orthorhombic N₂SiZn [Pna2₁, no. 33]
functional: LDA
volume: 10.1 Å³/atom

rutile-type BeF₂
functional: PBE
volume: 8.0 Å³/atom
experiment: BeF2 (P6222): volume = 12.43 Å³/atom (diffraction)

zinc-blende AlP
functional: r2SCAN
volume: 20.5 Å³/atom

B2 AgMg
functional: rVV10
volume: 18.6 Å³/atom
experiment: volume = 18.00 Å³/atom (diffraction)

Al₃In₃NSb₅ [P3m1, no. 156]
functional: PET-MAD-S 1.6 (machine-learned potential)
volume: 28.8 Å³/atom

W4S7Te [Cm], -0.8% uniaxial strain along [100]
functional: PET-MAD-S 1.6+D3(BJ) (machine-learned potential)
volume: 19.0 Å³/atom

hexagonal CuSe, uniaxial [0001] strain of -1%
functional: PBEsol
volume: 19.4 Å³/atom
experiment: unstrained CuSe (P63/mmc): volume = 19.31 Å³/atom (diffraction)

AsGa₂In₂P₃ [R3m, no. 160]
functional: r2SCAN
volume: 23.6 Å³/atom

NScTi₃ [Pm-3m, no. 221], under an applied pressure of 1.5 GPa
functional: PET-OMAD-S (machine-learned potential)
volume: 14.6 Å³/atom

Al₇Zn [P4/mmm, no. 123]
functional: r2SCAN
volume: 15.8 Å³/atom

CoMnO₆Ti₂ [R3, no. 146]
functional: PBEsol
remark: not the ground state
volume: 9.6 Å³/atom

Ga2PAs [R-3m]
functional: GFN1-xTB (tight binding)
volume: 19.0 Å³/atom